Within SevenNet-l3i5 (machine-learned potential), tetragonal barium gallate (space group I4_1/a, No. 88) is found to have a softest optical mode frequency at q = 0 (negative if unstable) of -60.42 cm⁻¹.
ferroelectric LiNbO3 (space group R3c) (+0.5% biaxial strain in the (11-20) plane) was studied in N12, where its cell volume per atom equals 10 A^3/atom. In the lab, unstrained LiNbO3 (R3c) shows a volume of 10.62 Å³/atom (300 K, diffraction).
Within HSE06+D3, HfSe2 (space group R-3m) (at 2 GPa) is found to have a ΔV/V of -6.900 %.
Within hybrid DFT (HSE06), trigonal InCaSiH (space group P3m1, No. 156) is found to have a cell volume per atom of 20 A^3/atom.
orthorhombic AgNb5 (space group Cmmm, No. 65) (uniaxial strain ∥ [100]: -1.5%) was studied in hybrid DFT (HSE06), where its softest optical mode frequency at q = 0 (negative if unstable) equals 99.41 cm⁻¹.
Within HISS, cubic chromium dioxide (space group Pa-3, No. 205) is found to have a net magnetic moment μ of 0.7 μB per atom. In the lab, CrO2 (P42/mnm) shows a saturation moment per atom of 0.677 μB (0 K).
Within PET-OMat-S (machine-learned potential), tetragonal PdCoY2C (space group P4/mmm, No. 123) (remark: without LO-TO splitting) is found to have a top zone-centre optical mode of 811 cm⁻¹.
rhombohedral LuAP (space group R32, No. 155) was studied in DFT (PBEsol) (remark: without LO-TO splitting), where its top zone-centre optical mode equals 690 cm⁻¹.
Within PET-OMat-S (machine-learned potential), rhombohedral Ni3Fe5 (space group R32, No. 155) is found to have a bulk elastic modulus of 175 GPa.
tetragonal lanthanum vanadate (space group I4_1/a, No. 88) was studied in DFT (r2SCAN), where its softest optical mode frequency at q = 0 (negative if unstable) equals 105.6 cm⁻¹, its lattice thermal conductivity (κxx + κyy + κzz)/3 at room temperature equals 4.842 W/m·K, its in-plane (⊥ c) lattice thermal conductivity at room temperature equals 5.276 W/m·K, its c-axis κ_lat at room temperature equals 3.975 W/m·K and its average lattice thermal conductivity of the isotopically pure crystal at room temperature equals 4.846 W/m·K.
hexagonal lanthana (space group P-3m1, No. 164) (uniaxial strain ∥ [11-20]: -3%) was studied in MS1, where its strain energy equals 3.213 meV atom⁻¹ and its applied uniaxial stress (σ > 0 for tension) equals -2.147 GPa.
In5GaP4Sb2 (space group C222) (+1% uniaxial strain along [010]) was studied in DFT (PBEsol), where its cell volume per atom equals 27 A^3/atom.
trigonal PbCsO6I (space group P312, No. 149) was studied in SevenNet-0 (machine-learned potential), where its cell volume per atom equals 20 A^3/atom.
Within r2SCAN+rVV10, GeTe (space group R-3m) is found to have a cell volume per atom of 28 A^3/atom. Experiment gives GeTe (Fm-3m) a volume of 26.81 Å³/atom (diffraction).
Within rVV10, triclinic Ga2IClBr4 (space group P1, No. 1) is found to have a formation energy from the elements of -1.0 eV/atom.
Within DFT (r2SCAN), hexagonal YKPo2 (space group P6_3/mmc, No. 194) is found to have a formation energy from the elements of -1.4 eV/atom.